At the HSE06 level, hexagonal YN (P63/mmc) (temperature: 300) shows a lattice thermal conductivity along c at 300 K by the Boltzmann equation in HSE06 of 69.33 W/(m K).

At the HSE06+D3 level, tetragonal YOBr (P4/nmm) (temperature: 300) shows a lattice thermal conductivity along c at 300 K by the Boltzmann equation in HSE06 of 1.43 W/(m K).

At the HSE06 level, orthorhombic Cd3Cs2Te4 (Ibam) (temperature: 300) shows a lattice thermal conductivity along c at 300 K by the Boltzmann equation in HSE06 of 0.23 W/(m K).

At the HSE06 level, Sc2O2Te (P21/m) (temperature: 300) shows a lattice thermal conductivity along c at 300 K by the Boltzmann equation in HSE06 of 6.68 W/(m K).

According to HSE06, MgZn2O3 (Cmc21) (temperature: 300) has a lattice thermal conductivity along c at 300 K by the Boltzmann equation in HSE06 of 33.03 W/(m K).

According to HSE06, trigonal Nb2TaLiNa2O6 (P3m1) (temperature: 300) has a lattice thermal conductivity along c at 300 K by the Boltzmann equation in HSE06 of 2.67 W/(m K).

According to HSE06, tetragonal AgCuLi4Sb2 (P-4m2) (temperature: 300) has a lattice thermal conductivity along c at 300 K by the Boltzmann equation in HSE06 of 1.73 W/(m K).

According to HSE06, triclinic PtLiAsO5 (P-1) (temperature: 300) has a lattice thermal conductivity along c at 300 K by the Boltzmann equation in HSE06 of 22.00 W/(m K).

In the lab, BiTeI (P3m1) shows a thermal conductivity of 1 W/(m K) (polycrystal, 300 K, less the electrons' part, laser flash with Dulong-Petit heat capacity). At the HSE06 level, cubic BiTeI (F-43m) (temperature: 300) shows a lattice thermal conductivity along c at 300 K by the Boltzmann equation in HSE06 of 0.59 W/(m K).

At the HSE06 level, hexagonal CuLaO2 (P63/mmc) (temperature: 300) shows a lattice thermal conductivity along c at 300 K by the Boltzmann equation in HSE06 of 19.45 W/(m K).

At the HSE06 level, trigonal HfZnN2 (P3m1) (temperature: 300) shows a lattice thermal conductivity along c at 300 K by the Boltzmann equation in HSE06 of 8.25 W/(m K).

Experimentally, AlAs (sphalerite, F-43m) has a thermal conductivity of 84 W/(m K) (300 K). According to HSE06, wurtzite AlAs (P63mc) (temperature: 300) has a lattice thermal conductivity along c at 300 K by the Boltzmann equation in HSE06 of 79.58 W/(m K).

At the HSE06 level, monoclinic Co2CaO4 (P21/m) (temperature: 300) shows a lattice thermal conductivity along c at 300 K by the Boltzmann equation in HSE06 of 17.34 W/(m K).

At the HSE06 level, orthorhombic PtZn2O4 (Imma) (temperature: 300) shows a lattice thermal conductivity along c at 300 K by the Boltzmann equation in HSE06 of 17.05 W/(m K).

At the HSE06 level, triclinic Nb3CuO8 (P-1) (temperature: 300) shows a lattice thermal conductivity along c at 300 K by the Boltzmann equation in HSE06 of 3.18 W/(m K).

According to HSE06, HoCo3O6 (C2/m) (temperature: 300) has a lattice thermal conductivity along c at 300 K by the Boltzmann equation in HSE06 of 16.59 W/(m K).

According to HSE06, K2MgS2 (Ibam) (temperature: 300) has a lattice thermal conductivity along c at 300 K by the Boltzmann equation in HSE06 of 1.94 W/(m K).

According to HSE06, delafossite GaCuO2 (temperature: 300) has a lattice thermal conductivity along c at 300 K by the Boltzmann equation in HSE06 of 44.38 W/(m K) and a rise in the lattice thermal conductivity in HSE06 at 300 K with one isotope of each element of 1.7 %.

At the HSE06 level, TiGe2O6 (P42/mnm) (temperature: 300) shows a lattice thermal conductivity along c at 300 K by the Boltzmann equation in HSE06 of 21.52 W/(m K).

At the HSE06 level, orthorhombic BeSiS3 (C2221) (temperature: 300) shows a lattice thermal conductivity along c at 300 K by the Boltzmann equation in HSE06 of 27.37 W/(m K).

According to HSE06, trigonal SnGeSi4 (P-3m1) (temperature: 300) has a lattice thermal conductivity along c at 300 K by the Boltzmann equation in HSE06 of 15.71 W/(m K).

As measured, SiC (P63mc) has a thermal conductivity of 345 W/(m K) (4H, single crystal, along c, 300 K, semi-insulating). According to HSE06, 4H-SiC (temperature: 300) has a lattice thermal conductivity along c at 300 K by the Boltzmann equation in HSE06 of 366.75 W/(m K).

Experimentally, ZnS (F-43m) has a thermal conductivity of 27 W/(m K) (cubic, single crystal, undoped). According to HSE06, zincblende ZnS (F-43m) (temperature: 300) has a lattice thermal conductivity along c at 300 K by the Boltzmann equation in HSE06 of 35.37 W/(m K).

According to HSE06, rhombohedral MgZrB2O6 (R-3) (temperature: 300) has a lattice thermal conductivity along c at 300 K by the Boltzmann equation in HSE06 of 7.00 W/(m K).

At the HSE06 level, tetragonal AlBe2CuTe4 (I-4) (temperature: 300) shows a lattice thermal conductivity along c at 300 K by the Boltzmann equation in HSE06 of 17.13 W/(m K).

According to HSE06, KCuO2 (Pmmm) (temperature: 300) has a lattice thermal conductivity along c at 300 K by the Boltzmann equation in HSE06 of 2.61 W/(m K).

According to HSE06, PtSnS (Pca21) (temperature: 300) has a lattice thermal conductivity along c at 300 K by the Boltzmann equation in HSE06 of 19.06 W/(m K).

At the HSE06+D3 level, monoclinic HfS3 (P21/m) (temperature: 300) shows a lattice thermal conductivity along c at 300 K by the Boltzmann equation in HSE06 of 2.44 W/(m K).

According to HSE06, rhombohedral ScLu2LaBa3O9 (R3) (temperature: 300) has a lattice thermal conductivity along c at 300 K by the Boltzmann equation in HSE06 of 1.86 W/(m K).

At the HSE06 level, Li2CuVS4 (P-42m) (temperature: 300) shows a lattice thermal conductivity along c at 300 K by the Boltzmann equation in HSE06 of 10.10 W/(m K).

At the HSE06 level, orthorhombic MgTeO4 (Cmmm) (temperature: 300) shows a lattice thermal conductivity along c at 300 K by the Boltzmann equation in HSE06 of 45.24 W/(m K).

According to HSE06, orthorhombic AgB3O5 (Pna21) (temperature: 300) has a lattice thermal conductivity along c at 300 K by the Boltzmann equation in HSE06 of 1.14 W/(m K).